[r2SCAN+rVV10] BaYbS₂ (space group R-3m, rhombohedral): magnetic moment = 0.00 μB per atom
[DFT-r2SCAN] Mn₄Pd₉In₃ (space group I4/mmm, tetragonal): maximum local magnetic moment = 4.25 μ_B, volume magnetization μ0M = 0.00 T, unsigned degree of spin polarisation at EF = 0.00 %, FM stabilisation energy against the most favourable competing order = -14.2 meV per magnetic atom
[DFT-r2SCAN] CsHf6Si10Te2 (space group P-4m2): crystallographic density Dx = 7.87 g/cc, E_hull (compound itself excluded from the hull) = 46 meV/atom, cohesion energy = 5.40 eV/atom, N(EF) = 0.21 per eV per atom
[DFT-r2SCAN] V₅Ni₂Rh (space group P-4m2, tetragonal): mean energy for a set of vacant lattice sites = 2.36 eV
[DFT-r2SCAN] (210) FeSi-type ruthenium monosilicide surface (space group P2₁3, cubic): γ_surf = 2.45 J m⁻²
[DFT-r2SCAN] Lu₈O₁₁ (space group P1, triclinic): magnetic moment = 0.00 μB per atom
[DFT-r2SCAN] ScN (space group P63/mmc): crystallographic density Dx = 4.29 g/cc, cohesion energy = 6.46 eV/atom; vs expt.: ScN (B1, Fm-3m): density 4.21 g/cm³; ScN (rock-salt, Fm-3m): cohesive energy 6.7 eV per atom
[DFT-r2SCAN] PaGeTe (space group I4/mmm): shear modulus = 53 GPa, Young's modulus = 130 GPa
[r2SCAN with the RPA's correction] TiPd3 (space group P63/mmc), neutral Pd vacancy: RPA-corrected E_f(V_Pd) = 2.34 eV
[DFT-r2SCAN] (0001) TiTa₂W₃Re₄ surface (space group R-3m, rhombohedral): γ_surf = 3.57 J m⁻²
[DFT-r2SCAN] (10-1) Sr₁₀As₂Se₇ surface (space group P2₁/c, monoclinic): ionization potential (IP) = 3.54 eV
[DFT-r2SCAN] LiMg3AlTe5 (space group C222): average volume per atom = 32.3 A^3/atom
[DFT-r2SCAN] ZnAu₂O₄ (space group I4₁/amd, tetragonal): crystallographic density Dx = 8.76 g/cc, E_hull (compound itself excluded from the hull) = 91 meV/atom, cohesion energy = 3.29 eV/atom
[DFT-HSE06] Ca₂Si₃O₈ (space group P2₁/c, monoclinic): formation energy from the elements = -3.04 eV/atom
[DFT-r2SCAN] KBa₃CdAsS₃ (space group R3m, rhombohedral): shear modulus = 15 GPa, Young's modulus = 39 GPa
[r2SCAN+rVV10] TlRhTe2 (space group R-3m): bulk modulus = 51 GPa
[vdW-DF-cx] SiSe (silicon monoselenide) (space group Cmcm, orthorhombic): crystallographic density Dx = 3.61 g/cc, E_hull (compound itself excluded from the hull) = 50 meV/atom
[DFT-r2SCAN] Gd₈Bi₂O₁₅ (space group P-3m1, trigonal): average volume per atom = 14.4 A^3/atom
[r2SCAN+rVV10] Rb₂NaLiCa₄I₁₂ (space group C2/m, monoclinic): shear modulus = 6 GPa, Young's modulus = 16 GPa
[DFT-r2SCAN] AgSbO₃ (silver antimonate) (space group Pn-3, cubic): average volume per atom = 13.9 A^3/atom; vs expt.: AgSbO3 (Fd-3m): volume 13.44 Å³/atom (298 K, diffraction)
[band alignment (HSE06, as a correction to r2SCAN)] (110) Sc₂TiO₅ surface (space group Cmcm, orthorhombic), against: GaAs: barrier height for electron injection from GaAs (HSE06) = 1.51 eV, hole barrier height Φh from GaAs (HSE06) = 2.12 eV, HSE06 limiting barrier height from GaAs at the most stable surface = 1.51 eV
[r2SCAN+rVV10] B2 MgRh: magnetic moment = 0.00 μB per atom
[the study of doping limits (r2SCAN+rVV10, against HSE06's band edges)] InGa₃Sb₄ (space group Pmn2₁, orthorhombic): p-type doping limit above the VBM = -0.94 eV, n-type doping limit below the conduction band minimum = -0.26 eV
[r2SCAN+rVV10] (100) NaLi₃TiTeSe₃ surface (space group Pnma, orthorhombic): γ_surf = 0.32 J m⁻²
[DFT-r2SCAN] Cs2LiGe3Sb (space group P213): shear modulus = 11 GPa, Young's modulus = 26 GPa
[DFT-r2SCAN] (101) FeRhAl₂ surface (space group I4/mmm, tetragonal): work function φ = 4.20 eV
[DFT-r2SCAN] Ir₄Zn₃Ga (space group Im-3m, cubic): formation energy from the elements = -0.29 eV/atom
[r2SCAN, against HSE06's band edges] CsScSe₂ (space group C2/c, monoclinic), As_Se center: donor level below the CBM = 2.47 eV, acceptor energy level EA measured from the top of the valence band = 1.75 eV, trap depth of the deepest defect level, relative to the nearest band edge = 1.56 eV, photon energy at the acceptor emission maximum = 1.26 eV, classical energy barrier to non-radiative capture at the defect = 0.81 eV
[DFT-r2SCAN] CsAgTe (space group Pmma, orthorhombic): formation energy from the elements = -0.76 eV/atom
[DFT-r2SCAN] HfPt₃ (space group R-3m, rhombohedral): formation energy from the elements = -1.16 eV/atom; vs expt.: HfPt3 (P63/mmc): formation enthalpy -1.33 eV/atom (298 K)
[DFT-HSE06] HgCdO₂ (space group R-3m, rhombohedral): computed band gap Eg = 1.99 eV
[DFT-r2SCAN] CoZnGa (space group P4/nmm, tetragonal): formation energy from the elements = -0.03 eV/atom